First-principles data

Na2SrSe2 (P-3m1) / HSE03 / calculated minimum direct band gap 3.188 eV / hole conductivity effective mass (directional harmonic mean) 1.303 m₀
LuAgSe₂ (P4̄2₁m, tetragonal) / r2SCAN meta-GGA / calculated minimum direct band gap 1.411 eV
C₆Al₂Cl₁₀N₂S₄ (P1̄, triclinic), [001] axis strained uniaxially by +1% / DD-r2SCANH / calculated minimum direct band gap 2.534 eV
magnesium metagermanate ilmenite, [0001] axis strained uniaxially by +0.5% / mTASK / calculated minimum direct band gap 6.503 eV; vs experiment: unstrained MgGeO3 (Pbca): optical gap 5.68 eV (polycrystal, 295 K, diffuse reflectance)
ZnSnS₃ (R3̄, rhombohedral) / HSE06 hybrid DFT / calculated minimum direct band gap 2.409 eV / hole conductivity effective mass (directional harmonic mean) 0.539 m₀
CsHBr2 (I4/mcm), +2.25% shear strain between [110] and [001] / HSE06 hybrid DFT / calculated minimum direct band gap 5.658 eV / ΔE vs. the undeformed cell -0.259 meV atom⁻¹ / shear stress 0.097 GPa
ordered Cd₀.₅Mg₀.₅O (I4̄2d, tetragonal) / HSE06 hybrid DFT / calculated minimum direct band gap 2.663 eV
Al₇NP₆ (R3m, rhombohedral), constrained to the Ga₇NP₆ lattice / HSE06 hybrid DFT / calculated minimum direct band gap 1.556 eV
BiSbOSe₂ (Cmc2₁, orthorhombic), constrained to the BiSbOS₂ lattice / HSE06 hybrid DFT / calculated minimum direct band gap 1.410 eV
Ag2ScInS4 (P2221) / HSE06 hybrid DFT / calculated minimum direct band gap 2.523 eV
C₉Fe₃O₉Te₂ (P1̄, triclinic), at 1.5 GPa / rVV10 / calculated minimum direct band gap 1.701 eV
2H-CuAlO2 (P63/mmc), +1.5% biaxial strain in the (10-10) plane, other dimensions held / HSE06 hybrid DFT / calculated minimum direct band gap 3.999 eV / ΔE vs. the undeformed cell 6.790 meV atom⁻¹ / average in-plane normal stress (+ tensile, − compressive) 7.401 GPa
Cd₂Al₂SiGeO₈F₂ (C2, monoclinic), -2.4% strain along the [010] axis, no transverse cell relaxation / WC / calculated minimum direct band gap 2.753 eV
ordered Hg₀.₆Zn₀.₄S (I4̄m2, tetragonal) / HSE06 hybrid DFT / calculated minimum direct band gap 1.275 eV
BaAg₂SiSe₂Te₂ (Fmm2, orthorhombic) / HSE12s / calculated minimum direct band gap 1.441 eV
Sr2HFBr2 (P-4m2) / MVS / calculated minimum direct band gap 5.029 eV
Al₂Se₃S₂ (Cm, monoclinic), [010] axis strained uniaxially by -1% / r2SCAN0 / calculated minimum direct band gap 3.839 eV
CaCu₂ZrS₄ (I222, orthorhombic), at 3 GPa / HSE06 hybrid DFT / calculated minimum direct band gap 1.339 eV / median energy of optical transitions 4.934 eV
C₂₀H₁₉NO₄ (P1̄, triclinic), ε_biax = -1.2% in the (010) plane / RS-DDH / calculated minimum direct band gap 3.869 eV
rock salt barium oxide (Fm3̄m, cubic), +3% [001]/[110] shear strain / HSE06 hybrid DFT / calculated minimum direct band gap 3.331 eV / ΔE vs. the undeformed cell 2.058 meV atom⁻¹ / shear stress 1.115 GPa; vs experiment: unstrained BaO (NaCl type, Fm-3m): smallest direct gap 3.98 eV (single crystal, 2 K, direct gap at X point)
BaLuAgS₃ (Cmcm, orthorhombic), ε_biax = -1% in the (001) plane / r2SCAN meta-GGA / calculated minimum direct band gap 2.172 eV
Cd₄ZnS₄Se (R3m, rhombohedral) / HSE06 hybrid DFT / calculated minimum direct band gap 2.130 eV
Mg₂InVO₆ (R3, rhombohedral) / HSE06 hybrid DFT / calculated minimum direct band gap 3.252 eV / hole conductivity effective mass (directional harmonic mean) 1.271 m₀
C8H20Cu2I2N4S4 (P-1), +1.5% biaxial strain in the (010) plane / HSE06+D3 / calculated minimum direct band gap 3.316 eV
Y₂STeH₂ (P3̄m1, trigonal), constrained to the La₂STeH₂ lattice / HSE06 hybrid DFT / calculated minimum direct band gap 2.403 eV
Tl₂H₄AsPO₈ (C2, monoclinic) / optB88-vdW / calculated minimum direct band gap 4.321 eV
rhombohedral aluminum carbide / HSE06 hybrid DFT / calculated minimum direct band gap 2.935 eV
Au2Mo2O7 (P-1), on the lattice of Ag2Mo2O7 / PBE0-1/3 (remark: doubtful: a control may not isolate what it is meant to, or may not be quite as described) / calculated minimum direct band gap 3.902 eV
Rb2LiI3Br6 (C2/m) / rSCAN / calculated minimum direct band gap 2.170 eV
ilmenite-type ZnTiO3 (R-3) / revTPSS / calculated minimum direct band gap 3.296 eV; vs experiment: band gap 3.06 eV
corundum-type indium oxide (R3̄c, rhombohedral), +6.75% [11̄00]/[112̄0] shear strain / HSE06 hybrid DFT / calculated minimum direct band gap 2.665 eV / ΔE vs. the undeformed cell 13.26 meV atom⁻¹ / shear stress 4.911 GPa; vs experiment: unstrained In2O3 (bixbyite, Ia-3): band gap 2.9 eV (direct)
Pb3Si3N8 (P-6), +0.8% biaxial strain in the (0001) plane / PBEsol0 / calculated minimum direct band gap 1.871 eV